First-principles data

Compound; Space group; Case; lab value; Functional; Remark; Result
B-Ta2O5; C2/c; F on O's site, on the 8f site with 2 Ta neighbours at a mean 1.92 Å; -; DFT (r2SCAN); -; Bader charge on F for defect charge state q = +1 -0.75 e
HF-induced splitting of the Si–N bond in a water-solvated silicon nitride cluster (Si(NH₂)F₂-N(SiH₃)₂); -; extra explicit waters: 3, etchant: 1 M, mechanism: associative; -; r2SCAN-D4/SMD//B3LYP-D4; this method missed its lab check; "G_rel of the 3rd intermediate (adduct, T = 25 °C, zero at isolated reactants) -63.3 kJ mol⁻¹; Gibbs free energy change at 25 °C on going from the separated reactants to transition state 4 (breaking of the Si-N bond) -44.4 kJ mol⁻¹; free energy of the product complex with respect to the isolated reactants at 25 °C -77.5 kJ mol⁻¹"
gaseous SnCl3(dmae); -; name: trichloro(2-dimethylaminoethoxo)tin; -; ωB97M-V//ωB97X-D3(BJ); -; "weight of Cl-centered 3p orbitals in the relaxed anion's excess-electron orbital 38 %; weight of Sn-centered 5s orbitals in the relaxed anion's excess-electron orbital 33 %; weight of Sn-centered 5p orbitals in the relaxed anion's excess-electron orbital 15 %; weight of N-centered 2p orbitals in the relaxed anion's excess-electron orbital 4 %; r_rms (added-electron orbital, anion at its optimized geometry) 2.3 Å"
third transition state in the aqueous cleavage of the Si-N bond of Si(OH)3-NH2 (a cluster model of silicon nitride) by water; -; "4 further explicit waters, in pure water, associative path; at this point: Si-N breaks"; -; B3LYP-D4/C-PCM; -; "Si(central)–N(leaving) bond length 2.693 Å; absolute value of the imaginary frequency 47 cm^-1"
hydroxyl-terminated α-Al₂O₃(0001) at a bridging OH coverage of 15.3 nm⁻²; -; "C atom (in C13H17HfO; bonded to 3 H and O) of the adsorbed product of the step O-H* + Hf(MeCp)2Me(OMe) → O-Hf(MeCp)2(OMe)* + CH4, areal coverage of 0.73 per square nanometer"; -; HSE06 ΔSCF on r2SCAN+rVV10 geometries; "its lab check passed, but had no case like this; the product may have lower forms"; C 1s XPS peak position on a binding-energy scale zeroed at the adsorbate-free surface's vacuum level and calibrated with one measured line 290.52 eV
isolated Xe⁰–Au⁰ atom pair; -; unrestricted formalism, lowest electronic state obtained; -; scalar-relativistic Hartree-Fock; unlike r2SCAN's; "net unpaired electron count at an internuclear distance of 0.6 Å 5; net unpaired electron count at an internuclear distance of 0.9 Å 3"
amorphous InGaZnO₄ with a low mass density of 5.24 g cm⁻³; -; "O atom (bonded to 1 In, 1 Ga and 1 Zn; 3.92 Å from the defect) at an O vacancy holding one H (charge +1; as H on metal; the missing O was bonded to 1 Ga and 2 Zn; nearest metals Ga at 1.6 Å, Zn at 2.0 Å, Zn at 2.1 Å, Zn at 3.4 Å and Ga at 3.6 Å)"; -; DFT (r2SCAN); "not checked against measurements; a learned potential made the glass; without the cell's charged background, about 0.2 eV higher per unit of positive charge; with the core hole its sign may differ"; "initial-state ΔBE(O 1s) vs. the O mean in the defect-free film -0.43 eV; initial-state chemical shift of the O 1s XPS binding energy from the same atom's defect-free value -0.27 eV"
cyclo[CCHCHCHCH] adsorbed on Si-terminated C54-TiSi2(111) precovered with 8.8 Si per nm²; -; supercell area of 1.36 nm²; -; RPBE//rev-vdW-DF2; "the same calculation in rev-vdW-DF2 missed its lab check on clean surfaces; the surface itself rearranges"; weakening of adsorption relative to the clean surface (positive if weaker) -0.01 eV
gas-phase dissociative electron attachment e⁻ + Zn(EtCp) → Zn + EtCp⁻; -; -; -; PBE0-D3(BJ)//ωB97X-D3(BJ); not checked against measurements; thermochemical threshold at 0 K -1.01 eV
InP; F-43m; -; a = 5.86 Å (zinc blende, powder XRD); RPBE; -; lattice parameter a 6.017 Å
process H₂O₂ + Si₂H₆ → SiH₃(OOH) + SiH₄ in the aqueous phase; -; 1 molar in pure water, molecules treated as undissociated, explicit solvent omitted; -; ωB97M-V/SMD//B3LYP-D4; checked against only a few measurements; "reaction Gibbs energy ΔrG at 25 °C -65.2 kJ mol⁻¹; electronic reaction energy -62.6 kJ mol⁻¹"
amorphous SiO₂ surface bearing 4.1 OH groups per nm²; -; "reaction O-H* + HfCp2Cl2 → O-Hf(C5H5)Cl2* + CpH (HfCp2Cl2 = dichlorobis(cyclopentadienyl)hafnium) at a full inhibitor layer of acetic acid (bound by AcOH + OH* → C2H3O2* + H2O; 3.4 per nm²), less one molecule per cell,, 1.45 nm² periodic slab, gas held at 10 Pa"; -; transition-state theory on HSE06-D3(BJ)//r2SCAN+rVV10; "not checked against measurements; one patch of a glass that a learned potential made; the slab has a lower form; with estimated vibrations"; log10 of the rate constant from the adsorbed state in s⁻¹ at 250 °C -7.0
gas-phase reaction TiEt(OMe)3 → TiEt(OMe)2 + OMe; -; -; -; a collision-limit estimate on PBE0-D3(BJ); not checked against measurements; "log₁₀ of the upper-bound high-pressure-limit rate coefficient in s⁻¹ at 200 °C -25.7; log₁₀ of the upper-bound high-pressure-limit rate coefficient in s⁻¹ at 300 °C -17.8; log₁₀ of the upper-bound high-pressure-limit rate coefficient in s⁻¹ at 400 °C -12.2"
a-InGaZnO (In:Ga:Zn = 5:1:3); -; "O atom (neighbours Zn at 2.01 Å (which has 4 O), In at 2.13 Å (5 O), In at 2.15 Å (5 O), Zn at 2.16 Å (4 O); 2.31 Å from the defect) at an O vacancy (charge +2; the missing O was bonded to 2 In, 1 Ga and 1 Zn; nearest metals In at 2.3 Å, In at 2.3 Å, Zn at 2.5 Å, Ga at 2.9 Å and In at 3.3 Å)"; -; HSE06 on r2SCAN geometries; "such values missed their lab check; a learned potential made the glass; the structure isn't a minimum in HSE06; includes a lasting rearrangement of the glass; the sign means little, as η is near 1"; "C_Q (e²qQ/h) of ¹⁷O -2.06 MHz; asymmetry ηQ of the quadrupole coupling tensor 0.82"
adsorbed H₂O on Ru(0001) with preadsorbed O at 3.9 atoms/nm²; -; supercell area of 1.02 nm²; -; optB88-vdW//rev-vdW-DF2; the same calculation in rev-vdW-DF2 missed its lab check on clean surfaces; "adsorbate binding energy (negative = attractive) -0.86 eV; weakening of adsorption relative to the clean surface (positive if weaker) -0.25 eV"
surface reaction SiI₂* → SiI* + I* on the Ni-terminated δ-Ni₂Si(100) surface (axes b < a < c); -; -; -; rev-vdW-DF2; the saddle has no imaginary mode on a rigid slab; "transition-state I–Si bond length for the bond being broken 3.65 Å; total net Bader charge of the adsorbed species in the TS geometry -0.04 e; ZPE correction to Ea,fwd 0.00 eV"
reaction NH3* + O* → NH2* + OH* on Ni/Si-terminated NiSi(010) (axes b < a < c); -; -; -; optB88-vdW//rev-vdW-DF2; the same calculation in rev-vdW-DF2 missed its lab check; activation energy Ea (reference: reactants adsorbed separately) 0.50 eV
Si(111) with a monolayer of H (one on each outermost Si atom); -; etch step (*Si)3Si• + CCl4(g) → (*Si)3SiCl + CCl3(g) (the dangling bond taking Cl from CCl4), cell area 1.15 nm²; -; rev-vdW-DF2//r2SCAN+rVV10; not checked against measurements; "E_ads of the reactant (negative if bound) -0.41 eV; ΔE (separated reactants → separated products) -1.30 eV; final-state energy relative to the separated reactants (products still adsorbed) -1.57 eV; desorption energy of the gas-phase product 0.27 eV"
layered hexagonal (held flat) ZnO with Li on 4.17% of the cation sites and In on 4.17% of the cation sites; -; stress-free, one quasi-random Zn44Li2In2O48 cell; -; DFT-LDA; not checked against measurements; "lattice parameter a 3.383 Å; lattice constant c 4.426 Å"
baddeleyite (zirconium dioxide); -; mercury substituting for zirconium (HgZr), most favourable atomic arrangement for each defect charge; -; DFT (r2SCAN); not checked against measurements; "defect relaxation volume in charge state -2 at EF = E_VBM 10.2 Å3; relaxation volume of the defect with charge -2, electron chemical potential at the CBM 10.0 Å3; slope of defect formation energy vs. (001) biaxial tensile strain, charge state -2, Fermi level at VBM -225 meV/%; strain coefficient of the formation energy for uniaxial stress along [100], tension positive, charge state q = -2, EF = VBM -111 meV/%"
freestanding (010)-oriented HfO₂ thin film 6 cation layers thick, cut from the ferroelectric orthorhombic Pca2_1 phase; -; polar axis ∥ c, double-sided H₂O adsorption at 4 per 26 Å² per face; -; r2SCAN+rVV10; "not checked against measurements; some molecules are loosely bound and turn easily; sensitive to the arrangement of H; the k-mesh can miss a band edge"; "ionisation energy (mean of both faces) 7.73 eV; EA (average of both surfaces) 2.82 eV; theoretical band-gap energy (counting any surface states) 4.90 eV"
gas-phase dissociative ionization e⁻ + SiH2(nPr) → SiH(nPr)⁺ + H + 2 e⁻; -; -; -; PBE0-D3(BJ)//ωB97X-D3(BJ); not checked against measurements; thermochemical threshold at 0 K 10.57 eV
isolated Fe⁰–Pt⁰ atom pair; -; lowest electronic state found, relative to the separated-atom limit; -; scalar-relativistic PBE0; "not checked against measurements; lacks spin-orbit coupling, which matters here"; "E_int at R = 1.6 Å 5.535 eV; E_int at R = 1.8 Å -0.345 eV; E_int at R = 2 Å -2.469 eV"
cubic In₂O₃ (space group Ia-3) in which Al replaces 1.56% of the In atoms (4.8×10²⁰ cm⁻³); -; neutral dopant in a periodic supercell, site coordinated by 6 O, undoped r2SCAN lattice parameters, site symmetry -3, without SOC; -; TASK on r2SCAN geometries; "the same calculation in HSE06 missed its lab check; another form is close in energy, and other methods may prefer it"; theoretical shift in bandgap energy from the undoped to the doped crystal (host-like band edges) 0.000 eV
the gas-phase reaction HfCl(NH2)3 → HfCl(NH2)2 + NH2; -; -; -; a collision-limit estimate on PBE0-D3(BJ); not checked against measurements; "log₁₀ of the upper-bound high-pressure-limit rate coefficient in s⁻¹ at 200 °C -29.0; log₁₀ of the upper-bound high-pressure-limit rate coefficient in s⁻¹ at 300 °C -20.8; log₁₀ of the upper-bound high-pressure-limit rate coefficient in s⁻¹ at 400 °C -15.1"
clean RuAl(110) surface; -; "O atom (in Cl3MoO; bonded to Mo, and to Al of the surface) of reacted MoOCl4 (split into Cl3MoO (on Al and Ru) and Cl (on Al and Ru)), areal coverage of 1.00 per square nanometer"; -; PBEsol ΔSCF on r2SCAN+rVV10 geometries; "its lab check passed, but had no case like this; other products may be lower"; EB(O 1s) (EF = 0, calibrated to one experimental line) 530.18 eV
Si₀.₅Ge₀.₅(100)-(2×1) with one F per dimer atom; -; "etch step F(g) → F (on the site's own Ge), with none of the surface's bonds parted (the first reaction of F• near the Ge-Ge back bond of (*Ge)2GeF2; once the site has reacted with 1 F2), 1.22 nm² supercell"; -; r2SCAN+rVV10; "its electronic state is in doubt; one random arrangement of the alloy; the etchant has already bound at the start; the saddle may be that of another motion"; "r(Ge-F) at the TS, bond formed 2.04 Å; lower bound on the imaginary frequency of the transition state 203 cm^-1"
pristine W(110) surface; -; reaction MoO2Cl2 → MoOCl2* + O* (dissociative adsorption), 1.13 nm² supercell; -; r2SCAN+rVV10; "a structure isn't fully relaxed; the saddle covers only a later part of the step"; "R(Mo-O) in the transition-state geometry, bond broken 2.93 Å; lower bound on the imaginary frequency of the transition state 38 cm^-1"
a-Ga-Zn-O (cation ratio Ga:Zn = 1:1); -; "O atom (neighbours Ga at 1.90 Å (which has 4 O), Ga at 1.91 Å (3 O), Zn at 2.05 Å (4 O), Zn at 2.30 Å (5 O); 2.41 Å from the defect) at an O vacancy (charge +1; the missing O was bonded to 2 Ga and 1 Zn; nearest metals Ga at 1.6 Å, Ga at 1.8 Å, Zn at 2.5 Å, Ga at 3.0 Å and Zn at 3.3 Å)"; -; LAK on r2SCAN geometries; "not checked against measurements; a learned potential made the glass; this form is never the stable one in HSE06"; "isotropic ¹⁷O hyperfine constant a_iso -75.4 MHz; principal ¹⁷O hyperfine coupling constant of smallest magnitude -65.6 MHz; ¹⁷O hyperfine principal value (intermediate in magnitude) -66.0 MHz; largest-magnitude principal component of the oxygen-17 hyperfine interaction -94.5 MHz"
a-Si₃N₄ with 4.3 NH₂/nm² and 4.3 NH/nm²; -; "reaction RuO4 → RuO4* (in which the surface's Si-N bond parts) at a full inhibitor layer of hexafluoroacetylacetone (enol) (bound by Hhfac + NH2* → C5HO2F6* + NH3; 1.7 per nm²), less one molecule per cell,, 1.16 nm² periodic slab, gas held at 10 Pa"; -; transition-state theory on r2SCAN+rVV10; "not checked against measurements; a structure isn't fully relaxed; from a constrained structure, not a true saddle; its edge-sharing tetrahedra may be unusually reactive; one patch of a glass that a learned potential made; the final products' energy is unknown; the slab has a lower form; with estimated vibrations"; "log10 of the net turnover frequency in s⁻¹ at 150 °C, neglecting competing reactions -29.6; log10 of the net turnover frequency in s⁻¹ at 250 °C, neglecting competing reactions -23.8; log10 of the net turnover frequency in s⁻¹ at 350 °C, neglecting competing reactions -19.8"
the reaction H2O* + I* → HI* + OH* on Si-terminated TaSi2(10-12); -; -; -; rev-vdW-DF2; "not checked against measurements; the surface itself rearranges"; ΔE_rxn (species adsorbed separately) 0.64 eV
wurtzite Al0.75Sc0.25N with Be on 8.33% of the cation sites and O on 8.33% of the anion sites; -; stress-free, one quasi-random Al32Sc12Be4N44O4 cell, single domain; -; DFT (r2SCAN); the same calculation in r2SCAN+rVV10 missed its lab check; "piezoelectric coefficient d33 14.8 pm/V; piezoelectric coefficient d31 -5.3 pm/V; piezoelectric coefficient d15 -2.1 pm/V; d33,f of a substrate-clamped film along the c axis 9.60 pm/V"